Simulation summary

Crystal; Symmetry; Case; Functional; Remark; Result; experimental value
AlSb; Cmcm; -; DFT-PBEsol; -; "lattice constant a 5.600 Å; lattice constant b 6.312 Å; lattice constant c 5.188 Å; density 5.387 g/cm³; mean distance to the nearest neighbour 2.797 Å; shortest distance from Sb to its first shell of neighbours 2.797 Å"; AlSb (cubic, F-43m): density 4.26 g/cm³ (298 K)
TaWCSi; R3m; -; DFT-PBE; -; "lattice constant a 3.106 Å; lattice constant c 19.64 Å; density 12.29 g/cm³; mean distance to the nearest neighbour 2.280 Å; shortest distance from C to its first shell of neighbours 2.113 Å; longest distance from C to its first shell of neighbours 2.177 Å"; -
HfNb2CN2; P3m1; -; DFT-PBEsol; -; formation energy -1.24 eV/atom; -
Cd2ZnCl6; -; sheet, +3.6% biaxial strain in its plane; r²SCAN+D3(BJ); -; calculated band gap 4.88 eV; -
LuMnCo; Imma; -; DFT-PBEsol; not the ground state; "density 11.29 g/cm³; mean distance to the nearest neighbour 2.528 Å; lattice constant a 4.630 Å; lattice constant b 5.136 Å; lattice constant c 7.143 Å; mean distance from the Lu site to its 16 nearest neighbours 2.930 Å"; -
Ta3NbS8; -; sheet; DFT (r2SCAN); -; density of states within about 0.2 eV of the Fermi level 0.587 states/eV per atom; -
ordered Zr0.5Ti0.5O2; Cmmm; biaxially strained by +0.8% in the (100) plane; DFT-PBEsol; without LO-TO splitting; highest zone-center phonon 773 cm-1; unstrained Zr0.5Ti0.5O2 (zirconium titanate, Zr/Ti disordered, Pbcn): highest zone-centre phonon 790 cm⁻¹ (powder, Raman spectroscopy)
kyanite (Al2SiO5); -; under 3 GPa pressure; PET-OMAD-S (machine-learned potential); -; volume 9.1 Å³/atom; Al2SiO5 (P-1) at ambient pressure: volume 9.17 Å³/atom (diffraction)